DFT results

- rhenium trioxide (ReO3) in R-3m, No. 166: DFT-r2SCAN volume 13.3 Å³ per atom; vs observed: ReO3 (Pm-3m): volume = 13.02 Å³/atom (diffraction)